HSE06 run on Ba2TeCl3 [P1] finished: calculated minimum vertical gap between the valence and conduction bands = 2.50 eV
AFQMC on cohesion (with the RPA's size correction) run on CsRb2As [Fm-3m] finished: auxiliary-field QMC cohesive energy E_coh = 1.71 eV per atom, correlation share of E_coh = 71 %
r2SCAN+U run on Ba2CuMoO6 [I4/mmm] finished: V/N = 13.4 Å³/atom
r2SCAN+U run on KYVO4 [P4/nmm] finished: net magnetization = 0.00 μB/atom
HSE06+D3 run on LaBiO2Se [I4mm] finished: net magnetization = 0.00 μB/atom
r2SCAN+U run on CsAlTiO4 [R-3m] finished: formation enthalpy = -3.04 eV per atom
r²SCAN run on Mg2Ni6BH [P4/mmm] finished: formation enthalpy = -0.23 eV per atom
r2SCAN+U run on K2CrSnF6 [I4/mmm] finished: net magnetization = 0.00 μB/atom
r²SCAN run on EuH2 [Pnma] finished: V/N = 13.4 Å³/atom [observed: volume = 14.20 Å³/atom (diffraction)]
r2SCAN+rVV10 run on EuBi3O4Br4 [P4mm] finished: V/N = 20.7 Å³/atom
r2SCAN+U run on delafossite CoPdO2 finished: V/N = 10.3 Å³/atom
HSE06 run on KNaLa2O4 [I-4m2] finished: calculated band gap Eg = 5.00 eV
r2SCAN+rVV10 run on LiAg2AuCl6 [P-1] finished: net magnetization = 0.00 μB/atom
GGA-PBEsol run on LuIr2B2 [Fddd] finished: mean linear thermal expansion coefficient at 300 K (full QHA, PBEsol) = 7.1 ppm/°C, fraction of the positive contribution to thermal expansion canceled by modes with negative Grüneisen parameters at 300 K (PBEsol) = 0.0 %
r²SCAN run on V2O5 [C2/m] finished: ρ = 3.38 g/cm³, formation energy ΔEcp relative to the most competing phases = 10 meV per atom, E_coh per atom = 5.83 eV per atom [observed: V2O5 (Pmmn): cohesive energy = 5.56 eV per atom; V2O5 (orthorhombic, Pmmn): density = 3.35 g/cm³ (theoretical density)]
HSE06 run on NaBi(SeO4)2 [C2/m] finished: net magnetization = 0.00 μB/atom